Simulation summary

* Janus SnSSe [P3m1, trigonal]: PBE+D3(BJ) cell parameter a 3.754 Å, lattice parameter c 5.908 Å, theoretical density 5.292 g/cm³, mean nearest-neighbour (NN) spacing 2.643 Å
* MnFeNi6 [P4/mmm, tetragonal]: PBEsol cell parameter a 3.500 Å, lattice parameter c 7.004 Å, theoretical density 8.960 g/cm³, mean nearest-neighbour (NN) spacing 2.461 Å
* InFeMo2O8 [P1]: PBE+U cell parameter a 5.153 Å, cell length b 7.511 Å, lattice parameter c 7.566 Å
* GaAlNP [P3m1, trigonal]: PBEsol cell parameter a 3.459 Å, lattice parameter c 5.801 Å, theoretical density 3.914 g/cm³, mean nearest-neighbour (NN) spacing 2.058 Å
* alpha-quartz SiO2 [P3221], -0.8% biaxial strain in the (0001) plane: PBE cell parameter a 4.989 Å, lattice parameter c 5.526 Å, theoretical density 2.513 g/cm³, mean nearest-neighbour (NN) spacing 1.625 Å, shortest Si nearest-neighbour distance 1.625 Å, longest Si bond length in the first coordination shell 1.628 Å; vs measured: unstrained SiO2 (quartz, P3121): a = 4.9, c = 5.4 Å (single crystal), density = 2.66 g/cm³ (specific gravity)
* Fe2GaO4 [Imma, orthorhombic], ε_biax = +1% in the (100) plane: PBEsol cell parameter a 5.660 Å, cell length b 6.027 Å, lattice parameter c 8.508 Å, theoretical density 5.617 g/cm³, mean nearest-neighbour (NN) spacing 1.946 Å, shortest O nearest-neighbour distance 1.889 Å
* BiSbTe3, 2D form: PBEsol cell parameter a 4.290 Å, mean nearest-neighbour (NN) spacing 3.039 Å, thickness between the outermost atoms 7.432 Å
* 27R-SiC, uniaxial [1-100] strain of +1.5%: PBE cell parameter a 3.127 Å, lattice parameter c 68.28 Å, theoretical density 3.138 g/cm³, mean nearest-neighbour (NN) spacing 1.899 Å, shortest C nearest-neighbour distance 1.899 Å, longest C bond length in the first coordination shell 1.912 Å; vs measured: unstrained SiC (27R, R3m): a = 3.073, c = 67.86 Å, density = 3.21 g/cm³
* TiMo3Se3Te5 [P3m1, trigonal]: rev-vdW-DF2 cell parameter a 3.488 Å, lattice parameter c 27.06 Å, theoretical density 7.053 g/cm³, mean nearest-neighbour (NN) spacing 2.646 Å, shortest Mo nearest-neighbour distance 2.566 Å, longest Mo bond length in the first coordination shell 2.737 Å
* ordered W0.25Mo0.75Se2 [Pmm2, orthorhombic], ε_biax = -1.5% in the (010) plane: r2SCAN+rVV10 cell parameter a 3.261 Å, cell length b 13.21 Å, lattice parameter c 5.649 Å, theoretical density 7.532 g/cm³, mean nearest-neighbour (NN) spacing 2.521 Å, shortest W nearest-neighbour distance 2.520 Å
* RuNi [P4/mmm, tetragonal]: PBEsol cell parameter a 2.564 Å, lattice parameter c 3.625 Å, theoretical density 11.13 g/cm³, mean nearest-neighbour (NN) spacing 2.564 Å
* hcp Ag, ε_biax = +3% in the (0001) plane: PBEsol cell parameter a 2.957 Å, lattice parameter c 4.572 Å, theoretical density 10.35 g/cm³, mean nearest-neighbour (NN) spacing 2.853 Å, shortest Ag nearest-neighbour distance 2.853 Å, longest Ag bond length in the first coordination shell 2.957 Å; vs measured: unstrained Ag (Fm-3m): density = 10.5 g/cm³ (bulk); unstrained Ag (P63/mmc): a = 2.93, c = 4.79 Å (diffraction)
* CdMn2Te3 [P3m1, trigonal]: PBE cell parameter a 4.188 Å, lattice parameter c 20.15 Å, theoretical density 6.564 g/cm³, mean nearest-neighbour (NN) spacing 2.924 Å, shortest Cd nearest-neighbour distance 3.029 Å, longest Cd bond length in the first coordination shell 3.085 Å
* MgZnO2 [P3m1]: PBEsol cell parameter a 3.265 Å, lattice parameter c 20.55 Å, theoretical density 4.260 g/cm³, mean nearest-neighbour (NN) spacing 1.973 Å, shortest Mg nearest-neighbour distance 1.962 Å, longest Mg bond length in the first coordination shell 1.990 Å
* Ru4Ir3 [P3m1], +1.5% uniaxial strain along [11-20]: PBEsol cell parameter a 2.709 Å, lattice parameter c 30.02 Å, theoretical density 16.91 g/cm³, mean nearest-neighbour (NN) spacing 2.631 Å, shortest Ir nearest-neighbour distance 2.637 Å, longest Ir bond length in the first coordination shell 2.748 Å
* rhombohedral GeTe: PBEsol cell parameter a 4.163 Å, lattice parameter c 10.47 Å, theoretical density 6.351 g/cm³, mean nearest-neighbour (NN) spacing 2.833 Å, shortest Ge nearest-neighbour distance 2.833 Å, longest Ge bond length in the first coordination shell 3.120 Å; vs measured: a = 4.19, c = 10.6 Å (rhombohedrally distorted NaCl type), density = 6.2 g/cm³ (approximate)
* TiO2 [P3121, trigonal], uniaxial [0001] strain of +1.5%: PBE cell parameter a 5.714 Å, lattice parameter c 6.414 Å, theoretical density 2.193 g/cm³, mean nearest-neighbour (NN) spacing 1.822 Å, shortest O nearest-neighbour distance 1.822 Å, longest O bond length in the first coordination shell 1.822 Å; vs measured: unstrained TiO2 (α): density = 4.14 g/cm³
* CrMnO4 [Cmmm]: PBEsol cell parameter a 6.206 Å, cell length b 6.212 Å, lattice parameter c 2.852 Å, theoretical density 5.163 g/cm³, mean nearest-neighbour (NN) spacing 1.876 Å, shortest O nearest-neighbour distance 1.875 Å
* SnSi2CGe2 [Imm2, orthorhombic], uniaxial [010] strain of +2.4%: LDA cell parameter a 3.767 Å, cell length b 11.40 Å, lattice parameter c 5.264 Å, theoretical density 4.882 g/cm³, mean nearest-neighbour (NN) spacing 2.108 Å, shortest C nearest-neighbour distance 1.886 Å
* CuWO4 [P-1, triclinic], uniaxial [010] strain of +0.5%: PBE cell parameter a 4.848 Å, cell length b 4.964 Å, lattice parameter c 6.040 Å, theoretical density 7.253 g/cm³, mean nearest-neighbour (NN) spacing 1.869 Å, shortest O nearest-neighbour distance 1.794 Å; vs measured: CuWO4 (P-1): a = 4.71, b = 5.845, c = 4.888 Å (on the paper's own axes); unstrained CuWO4 (P-1): density = 7.5 g/cm³ (298 K)
* AuCu2Sn [Amm2, orthorhombic], ε_biax = +1% in the (001) plane: PBE cell parameter a 4.396 Å, cell length b 6.006 Å, lattice parameter c 10.05 Å, theoretical density 11.08 g/cm³, mean nearest-neighbour (NN) spacing 2.722 Å, shortest Sn nearest-neighbour distance 2.769 Å
* ordered CoGe0.4Si0.6 [C2/m, monoclinic], ε_biax = -1.5% in the (001) plane: PBEsol cell parameter a 12.55 Å, cell length b 3.800 Å, lattice parameter c 4.884 Å, theoretical density 7.919 g/cm³, mean nearest-neighbour (NN) spacing 2.344 Å, shortest Ge nearest-neighbour distance 2.371 Å
* tetragonal WSi2: PBE cell parameter a 3.229 Å, lattice parameter c 7.868 Å, theoretical density 9.714 g/cm³, mean nearest-neighbour (NN) spacing 2.613 Å; vs measured: a = 3.21 Å (MoSi2 type), density = 9.8 g/cm³
* Li2AlGa2As [P3m1]: PBEsol cell parameter a 4.282 Å, lattice parameter c 6.768 Å, theoretical density 3.943 g/cm³, mean nearest-neighbour (NN) spacing 2.647 Å, shortest Li nearest-neighbour distance 2.757 Å, longest Li bond length in the first coordination shell 3.055 Å